DFT results

compound; symmetry; system; functional; remark; result; observed
ThTlInF6; P-6, hexagonal; -1.5% equibiaxial strain in (0001); DFT (r2SCAN); -; volume 17.0 Å³ per atom; -
Ba2ScTaO6; Fm-3m, cubic; in the Ba2FeTaO6 lattice; r2SCAN+rVV10; -; calculated band gap 3.74 eV; unstrained Ba2ScTaO6 (Fm-3m): band gap = 4.66 eV (powder, diffuse reflectance)
BeGaAlSe4; I-4, tetragonal; +1.6% biaxial (001) strain at constant perpendicular cell length; B3LYP+SOC; without LO-TO splitting; top optical phonon 449 cm⁻¹; -
Sr2Ir2AlSi; P4mm, tetragonal; -; DFT (r2SCAN); -; "lattice constant a 4.257 Å; lattice constant c 7.858 Å; density 7.169 g/cm³; mean distance to the nearest neighbour 2.692 Å; mean distance from Al to its 4 nearest neighbours 2.486 Å"; -